Calculated properties

Crystal & Symmetry & Method & Volume [Å³ per atom] & expt. \\
\hline
double perovskite Cs2NaFeCl6 & Fm-3m & r2SCAN+U+rVV10 & 27.0 & volume = 27.64 Å³/atom (300 K, diffraction) \\